Compound  Symmetry  System  Method  Remark  Result  measured
delafossite PdCoO2 (11-20)  -  5.6 Å thick layer  LDA  -  WF 5.1 eV  PdCoO2 (R-3m): work function = 7.8 eV (single crystal, (0001) face, scanning tunnelling microscopy)
GaP  -  thin film exposing the (11-20) face, roughly 8 angstroms thick  HSE06@PBE  -  EA 3.5 eV  -
tetragonal SrTiO3  -  -  GLLB-SC  -  calculated bandgap 3.9 eV  band gap = 3.26 eV (perovskite, single crystal, 3 K, optical absorption)
BaSrZr2O6  I-42m  -  rigid-ion Morse (force field)  -  G_Hill 97.78 GPa; polycrystalline Young's modulus (Hill) 243.2 GPa; elastic stiffness coefficient c11 252.7 GPa; elastic stiffness coefficient c12 99.60 GPa; elastic stiffness coefficient c13 87.89 GPa; elastic stiffness coefficient c33 387.3 GPa  -
Nb2WMo2  I4/mmm  -  MACE-MPA-0 (machine-learned potential)  -  elastic stiffness coefficient c44 54.61 GPa; Poisson's ratio from the Hill-averaged bulk and shear moduli 0.357; longitudinal acoustic velocity (polycrystalline average) 5.892 km s⁻¹; transverse acoustic velocity vT in polycrystalline form 2.779 km s⁻¹; θD from the mean sound velocity 364.2 K  -
HfSbCl  P3m1  sheet, 1 layer  PBE+D3(BJ)  doubtful  WF 3.9 eV  -
TaWMo  Amm2  -  PET-OMAD-S (machine-learned potential)  -  atomic volume 16 Å^3/atom  -
zinc-blende SiGe  F-43m  (110) surface, 9.8 Å film, hydrogen-capped  GGA-PBE  -  EA 3.4 eV  -
SnGeSeTe  Pmc2_1  2D slab, 2-layer slab  rev-vdW-DF2  doubtful  EA 3.7 eV  -
Cu2CdTiS4  I-42m  -  GGA-PBE  doubtful: it includes the strain energy of another functional's geometry  E_form -0.7 eV atom⁻¹  -
ZrFePdSi2 (100)  I-4m2  7.7 Å thick layer  GGA-PBE  doubtful  surface energy 2.0 J/m^2  -
wurtzite MgTe  -  Li_i^{×}, 36 atoms/cell  SCAN  doubtful: the moment doesn't fit the electron count, so bands are partly filled on this k-mesh  net spin magnetic moment per cell 0.750 μB; maximum spin magnetic moment on a single atom 0.056 μB  -